Q: What does PBEsol give for neutral antisite Al on the B sublattice (site 1 of 3) in AlBAs₂ in P1 (24 atoms/cell)?
A: The calculated max. energy gap near EF is 0.457 eV and the calculated electronic gap between occupied and empty levels is 0.457 eV.

Q: What does PBEsol give for In substituting for Ca in rock-salt CaO in Fm-3m (1 in 27)?
A: The calculated max. energy gap near EF is 2.561 eV and the calculated electronic gap between occupied and empty levels is 0.125 eV.
Experimentally, undoped CaO (Fm-3m) has a band gap of 6.9 eV (direct, from optical data).

Q: What does HSE06 give for a neutral O vacancy (site 4 of 8) in MgAl₁₀O₁₆ (magnesium aluminum oxide) in R3m (27 atoms/cell)?
A: The calculated max. energy gap near EF is 3.737 eV and the calculated electronic gap between occupied and empty levels is 3.737 eV.

Q: What does vdW-DF3-opt1 give for Y3SbO7 in Cmcm?
A: The calculated max. energy gap near EF is 3.131 eV and the calculated electronic gap between occupied and empty levels is 3.131 eV.

Task: estimate the r2SCAN+D3(BJ) result for N incorporated on the O sublattice (site 3 of 3) in BeV₂O₆ (beryllium vanadium oxide) in C2 (N doping level: 8.33%).
Answer: calculated max. energy gap near EF 1.390 eV and calculated electronic gap between occupied and empty levels 1.390 eV

Task: estimate the HSE06 result for Sc incorporated on the Y sublattice in NaYPO₄F in C2/m (1 of 4 replaced).
Answer: calculated max. energy gap near EF 6.520 eV and calculated electronic gap between occupied and empty levels 6.520 eV

Task: estimate the B3PW91 result for Pb incorporated on the La sublattice in hexagonal lanthanum oxide in P3̄m1 (1 of 18 replaced).
Answer: calculated max. energy gap near EF 3.204 eV, calculated electronic gap between occupied and empty levels 1.604 eV, net spin magnetisation per cell 1 μ_B and largest single-site spin moment (m_max) 0.226 μ_B
Experimentally, undoped La2O3 (P-3m1) has a band gap of 6.0 eV.

Task: estimate the HSE06 result for Pd incorporated on the Al sublattice in beta-aluminum titanate (Pd doping level: 12.5%).
Answer: calculated max. energy gap near EF 2.700 eV, calculated electronic gap between occupied and empty levels 2.700 eV, net spin magnetisation per cell 1 μ_B and largest single-site spin moment (m_max) 0.606 μ_B

Q: What does GW (G₀W₀@r2SCAN) give for Ba incorporated on the Ca sublattice in cubic calcium metasilicate perovskite in Pm3̄m (1 of 8 replaced)?
A: The calculated max. energy gap near EF is 6.221 eV and the calculated electronic gap between occupied and empty levels is 6.221 eV.

Task: estimate the HSE06 result for nickel fluoride (NiF₂) in Cmmm.
Answer: calculated max. energy gap near EF 5.990 eV, calculated electronic gap between occupied and empty levels 5.990 eV and largest single-site spin moment (m_max) 1.783 μ_B
Experimentally, NiF2 (P42/mnm) has a band gap of 9.0 eV. Experimentally, NiF2 (tetragonal, P42/mnm) has an ordered moment of 2 μB (for Ni, 23 K).

Q: What does B1WC give for Sb₄Te₂Se in C2/m (remark: doubtful)?
A: The calculated max. energy gap near EF is 0.264 eV and the calculated electronic gap between occupied and empty levels is 0.264 eV.

Task: estimate the LDA result for Ge₂MgSb₇Te₁₄ in Cm (far configuration) (remark: doubtful: the cells may differ in a second way, such as a distortion that only some of them made, so their differences needn't come from the stated change).
Answer: calculated max. energy gap near EF 0.361 eV

Q: What does HSE06 give for Pb substituting for Zr in ZrO2 in P42/nmc (1 in 8)?
A: The calculated max. energy gap near EF is 4.339 eV and the calculated electronic gap between occupied and empty levels is 4.339 eV.
Measurements on undoped ZrO2 (tetragonal, P42/nmc) find a band gap of 5.8 eV.

Task: estimate the HSEsol result for the neutral O interstitial in PbCo₂F₆ (lead cobalt fluoride) in P3̄1m (27 atoms/cell) (remark: doubtful).
Answer: calculated max. energy gap near EF 2.002 eV

Task: estimate the MN12-SX result for MgCd₂S₃ (magnesium cadmium sulfide) in Immm.
Answer: calculated max. energy gap near EF 1.904 eV and calculated electronic gap between occupied and empty levels 1.904 eV

Q: What does r²SCAN give for the neutral O interstitial in In₄GaAlN₆ (indium gallium aluminum nitride) in P3 (36 atoms/cell)?
A: The calculated max. energy gap near EF is 0.916 eV and the calculated electronic gap between occupied and empty levels is 0.916 eV.

Q: What does r²SCAN give for MnBiVO₅ (manganese bismuth vanadium oxide) in P1?
A: The calculated max. energy gap near EF is 1.583 eV and the calculated electronic gap between occupied and empty levels is 1.583 eV.
When MnBiVO5 (P-1) is measured, the band gap is 1.8 eV (powder, diffuse reflectance).

Task: estimate the r²SCAN result for a neutral O vacancy (4-fold site) in calcium tungstate (CaWO₄) in P2/c (24 atoms/cell).
Answer: calculated max. energy gap near EF 2.412 eV and calculated electronic gap between occupied and empty levels 1.315 eV

Task: estimate the TM result for zinc telluride (ZnTe) in P6₄22.
Answer: calculated max. energy gap near EF 0.838 eV and calculated electronic gap between occupied and empty levels 0.838 eV
In the lab, ZnTe (sphalerite, F-43m) shows a band gap of 2.2 eV.

Task: estimate the r²SCAN result for P incorporated on the O sublattice (next to 4 In) in ordered In₁.₅Al₀.₅O₃ in P6̄m2 (1 of 18 replaced).
Answer: calculated max. energy gap near EF 0.699 eV and calculated electronic gap between occupied and empty levels 0.000 eV

Q: What does HSE06 give for Al incorporated on the Hg sublattice (site 1 of 2) in ordered Hg₀.₄Zn₀.₆Te in Cm (1 of 6 replaced)?
A: The calculated max. energy gap near EF is 0.801 eV and the calculated electronic gap between occupied and empty levels is 0.000 eV.

Q: What does HSE06 give for Ba₂Ag₂S₂Se in P1̄?
A: The calculated max. energy gap near EF is 1.956 eV and the calculated electronic gap between occupied and empty levels is 1.956 eV.

Q: What does r2SCAN+rVV10 give for B₅N₄P in Imm2?
A: The calculated max. energy gap near EF is 0.669 eV and the calculated electronic gap between occupied and empty levels is 0.669 eV.

Task: estimate the HSE06 result for Na substituting for Lu in zircon-type LuVO4 in I41/amd (1 in 6).
Answer: calculated max. energy gap near EF 3.414 eV, calculated electronic gap between occupied and empty levels 0.360 eV, net spin magnetisation per cell 2 μ_B and largest single-site spin moment (m_max) 0.430 μ_B
In the lab, undoped LuVO4 (I41/amd) shows a band gap of 3.79 eV (normal-incidence reflectance maximum).

Q: What does r2SCAN+D3(BJ)-ATM give for MgCdZnSe3 in P3m1?
A: The calculated max. energy gap near EF is 1.591 eV and the calculated electronic gap between occupied and empty levels is 1.591 eV.

Task: estimate the r2SCAN+D4 result for Cl substituting for Se (site 2 of 2) in SeS in P212121 (1 in 16).
Answer: calculated max. energy gap near EF 0.750 eV and calculated electronic gap between occupied and empty levels 0.597 eV

Task: estimate the r2SCAN+D3(BJ) result for Mg incorporated on the Zn sublattice in ilmenite-type zinc metatitanate (1 of 8 replaced).
Answer: calculated max. energy gap near EF 3.508 eV and calculated electronic gap between occupied and empty levels 3.508 eV
As measured, undoped ZnTiO3 (R-3) has a band gap of 3.06 eV.

Q: What does HSE06 give for Sb incorporated on the Si sublattice in Zn₂GeSi₂O₈ in C2/m (Sb doping level: 25%)?
A: The calculated max. energy gap near EF is 2.697 eV and the calculated electronic gap between occupied and empty levels is 0.000 eV.

Q: What does r2SCAN+D3(BJ) give for Bi3SbSe3Te3 in Cm?
A: The calculated max. energy gap near EF is 0.513 eV and the calculated electronic gap between occupied and empty levels is 0.513 eV.

Task: estimate the r2SCAN+rVV10 result for rhombohedral BiAlO3 in R3c.
Answer: calculated max. energy gap near EF 3.380 eV and calculated electronic gap between occupied and empty levels 3.380 eV

Q: What does r2SCAN+D3(BJ)-ATM give for Al incorporated on the vanadium sublattice in indium vanadate-V (1 of 4 replaced)?
A: The calculated max. energy gap near EF is 1.488 eV and the calculated electronic gap between occupied and empty levels is 0.312 eV.

Task: estimate the r²SCAN result for F incorporated on the O sublattice in Ba₂LaRuO₆ (barium lanthanum ruthenium oxide) in R3̄ (1 of 18 replaced) (remark: not the ground state).
Answer: calculated max. energy gap near EF 0.898 eV and calculated electronic gap between occupied and empty levels 0.000 eV